DFT results

When HfZrSn₂S₈ in C2/m, monoclinic (under uniaxial strain of +1% in the [010] direction) is calculated with PBE (remark: doubtful: the gap is so narrow that the bands may be inverted), the directionally averaged hole effective mass (harmonic mean) is 0.360 m₀.

When Hf₂SSe₃ in P-3m1, trigonal (P-3m1 site ordering, fraction of unlike pairs = 12%) is calculated with PET-OMat-S+D3(BJ) (machine-learned potential), the formation enthalpy is -1.43 eV/atom.

When Sn3Si4Ge7 in R3m (+1.5% biaxial strain in the (0001) plane, other dimensions held) is calculated with GFN1-xTB (tight binding), the energy difference ΔE with respect to the unstrained lattice is 5.158 meV atom⁻¹ and the mean in-plane stress (negative in compression) is 2.115 GPa.

When TiWGe2Si2 in C2 is calculated with LDA, the electronic DOS in a window of about ±0.2 eV centered on the Fermi energy is 0.413 states/eV per atom.

When ScBi₂FeO₆ in R3, rhombohedral (biaxial ε_∥ = +1.2%, (0001) plane) is calculated with PET-OMat-S (machine-learned potential), the V/N is 13.7 Å³/atom.

When ZnCdC₂O₆ in R-3, rhombohedral is calculated with HSE06@PBE, the calculated smallest direct gap is 6.062 eV.

We ran PBE on CdGeS₂ in I4/mcm, tetragonal and found that its formation enthalpy is -0.12 eV/atom.

When WP in P-6m2, hexagonal is calculated with AM05, the electronic DOS in a window of about ±0.2 eV centered on the Fermi energy is 0.374 states/eV per atom and the avg. Fermi velocity v_F is 6.947 10⁵ m/s.

We ran PBEsol on Nb₂AsP in Imm2, orthorhombic and found that its V/N is 16.3 Å³/atom.

When Li in Fm-3m is calculated with PBE, the electronic DOS in a window of about ±0.2 eV centered on the Fermi energy is 0.481 states/eV per atom and the avg. Fermi velocity v_F is 8.344 10⁵ m/s.

When GaAl₃N₄ in P3m1, trigonal is calculated with PBE0, the calculated energy gap is 5.60 eV. Experimentally, Al0.75Ga0.25N (alloy, wurtzite, P63mc) has a band gap of 5.25 eV (film, 300 K, deep-UV photoluminescence).

We ran HSE03 on GaBN2 in R3m and found that its calculated energy gap is 3.84 eV.

We ran PBE0 on CSi3O8 in C2/m and found that its calculated smallest direct gap is 5.891 eV.

We ran GLLB-SC on ZnCd2WN4 in Pc (-0.75% biaxial strain in the (001) plane) and found that its calculated energy gap is 2.63 eV.

When CaCd₂ZnO₄ in Amm2, orthorhombic is calculated with PW91, the directionally averaged hole effective mass (harmonic mean) is 0.462 m₀.

When Ga₂CO in P3m1, trigonal (under 7.5 GPa) is calculated with PBEsol, the V/N is 11.9 Å³/atom.

We ran PBEsol on KTi₂CP in P4mm, tetragonal and found that its isotropic shear modulus μ (Hill approximation) is 15.23 GPa, its isotropic Young's modulus in the Voigt–Reuss–Hill (VRH) scheme is 41.57 GPa, its single-crystal elastic constant C11 is 134.2 GPa, its single-crystal elastic constant C12 is 72.38 GPa, its single-crystal elastic constant C13 is 16.11 GPa and its single-crystal elastic constant C33 is 55.29 GPa.

When Pt3Au in Pm-3m is calculated with PBE, the formation enthalpy is 0.06 eV/atom.

We ran PBE on BaHfInSn₂ in Cmmm, orthorhombic and found that its density is 7.283 g/cm^3, its mean NN distance is 3.125 angstrom, its lattice constant a is 10.79 angstrom, its b-axis lattice constant is 12.49 angstrom, its c-axis length is 4.521 angstrom and its average distance from the Sn site to the atoms in its nearest-neighbour shell is 3.078 angstrom.

We ran PBEsol on Pt₅Ge₂Si₃ in C2/m, monoclinic (remark: without LO-TO splitting) and found that its highest Γ-point phonon frequency is 387 1/cm.

We ran LAK on Pd₃Ni₃In₂Sb₂ in Pmm2, orthorhombic (remark: doubtful: it includes the strain energy of another functional's geometry) and found that its formation enthalpy is -0.10 eV/atom.

We ran r2SCAN on MgH₂ in Pa-3, cubic and found that its calculated smallest direct gap is 3.902 eV.

When Ag₂O₃ in Fdd2, orthorhombic (under uniaxial strain of -1.5% in the [001] direction) is calculated with PBEsol, the V/N is 12.2 Å³/atom. Experimentally, unstrained Ag2O3 (Fdd2) has a volume of 12.36 Å³/atom (diffraction).

We ran LAK on Mn₃Si in Pm-3m, cubic and found that its electronic DOS in a window of about ±0.2 eV centered on the Fermi energy is 1.014 states/eV per atom, its avg. Fermi velocity v_F is 3.402 10⁵ m/s, its DOS spin polarization near E_F is -54.94 % and its highest spin moment of any atom is 3.644 μB. When Mn3Si (DO3, Fm-3m) is measured, the ordered moment is 1.72 μB (for Mn, B site).

We ran r2SCAN on rock-salt SiC and found that its electronic DOS in a window of about ±0.2 eV centered on the Fermi energy is 0.103 states/eV per atom.

We ran PBEsol on Mg2AgCd in Fm-3m (at 4 GPa) (remark: without LO-TO splitting) and found that its highest Γ-point phonon frequency is 249 1/cm.

When Mg₃BiPAs₂ in P-6m2, hexagonal (under 0.5 GPa) is calculated with r2SCAN, the V/N is 29.1 Å³/atom.

We ran PBEsol on MnFeGe4 in I422 and found that its lattice constant a is 5.839 angstrom, its c-axis length is 4.894 angstrom, its density is 7.987 g/cm^3 and its mean NN distance is 2.496 angstrom.

We ran PET-MAD-S 1.6 (machine-learned potential) on AlTaO4 in C2/m (+3% uniaxial strain along [010]) and found that its energy difference ΔE with respect to the unstrained lattice is 9.399 meV atom⁻¹ and its uniaxial stress (tension positive) is 8.497 GPa.

We ran MS2 on WTiSe₂Te₂ in P-6m2, hexagonal and found that its electronic DOS in a window of about ±0.2 eV centered on the Fermi energy is 0.425 states/eV per atom.

When ZrSiO₄ in Cmmm, orthorhombic is calculated with PW91, the calculated energy gap is 1.47 eV. When ZrSiO4 (phase not stated) is measured, the band gap is 6.5 eV (approximate).

When Sr2RuBiO6 in Fm-3m is calculated with PBEsol (remark: not the ground state), the density is 6.631 g/cm^3, the mean NN distance is 2.170 angstrom and the lattice constant a is 8.350 angstrom.